Simulation summary

We ran HSE06@PBE on a two-dimensional (2D) nanosheet of ordered Na0.5Li0.5NbBr6 (Pc) (1 ML) and found that its computed min. direct gap is 2.868 eV. We ran DFT-r2SCAN on ordered Mg0.5Zn0.5S0.5Se0.5(11-20) (R3m) (4.0 Å thick layer) and found that its computed min. direct gap is 3.542 eV. We ran PBE0@PBE on a thin film exposing the (001) face of SiO2 (silica) (roughly 9 Å in thickness, outermost O sites occupied by S) and found that its computed min. direct gap is 5.000 eV. When SrRbCO3F(11-20) (P-6m2) (13.2 Å thick layer) is calculated with DFT-HSE06, the computed min. direct gap is 5.131 eV. When zinc blende aluminum arsenide(110) (F-43m) (6.0 Å thick layer) is calculated with HSE06@PBE, the computed min. direct gap is 1.217 eV. As measured, bulk AlAs (zincblende, F-43m) has a smallest direct gap of 3.14 eV (300 K, transmission). When a thin film exposing the (001) face of PbF2 (lead fluoride) (roughly 8 Å in thickness, outermost Pb sites occupied by Cd) is calculated with GLLB-SC, the computed min. direct gap is 6.566 eV. When Bi2MgO6(100) (P4_2/mnm) (9.7 Å thick layer) is calculated with r2SCAN0, the computed min. direct gap is 2.781 eV. Experimentally, bulk Bi2MgO6 (trirutile, P42/mnm) has a band gap of 1.66 eV (powder, UV-Vis diffuse reflectance). We ran HSE06@PBE on AlGaO3(0001) (R-3) (4.4 Å thick layer) and found that its computed min. direct gap is 4.561 eV. In experiments on AlGaO3 (alloy, R-3c), the band gap is 6.45 eV (film, XPS energy-loss onset). We ran DFT-HSE06 on a (11-20)-oriented surface of NaLuS2 (sodium lutetium sulfide) (R-3m) (7.6 Å thick layer) and found that its computed min. direct gap is 3.567 eV. We ran r2SCAN+D3(BJ) on a two-dimensional (2D) nanosheet of ordered W0.5Mo0.5S1.5Se0.5 (Cm) (1 ML) and found that its computed min. direct gap is 1.747 eV. We ran DFT-PBE on ordered Ge0.5Si0.5O2(010) (Cmmm) (6.1 Å thick layer) and found that its computed min. direct gap is 2.480 eV. We ran DFT-r2SCAN on ordered Ge0.75Sn0.25(110) (C2/m) (H-terminated 8.0 Å slab) and found that its computed min. direct gap is 1.380 eV. We ran HSE06@PBE on ordered Mg0.5Zn0.5O(11-20) (R-3m) (4.5 Å thick layer) and found that its computed min. direct gap is 2.021 eV. In the lab, Mg0.5Zn0.5O (alloy, P63mc) shows a band gap of 4.5 eV (film). We ran HSE06@PBE on LiNaAsPN4(100) (I-4) (12.4 Å thick layer) and found that its computed min. direct gap is 2.255 eV. We ran rev-vdW-DF2 on PbFCl-type BaFCl(100) (4.4 Å thick layer) and found that its computed min. direct gap is 5.436 eV. We ran DFT-HSE06 on Sn3SSeTe(11-20) (P3m1) (8.5 Å thick layer) and found that its computed min. direct gap is 1.526 eV.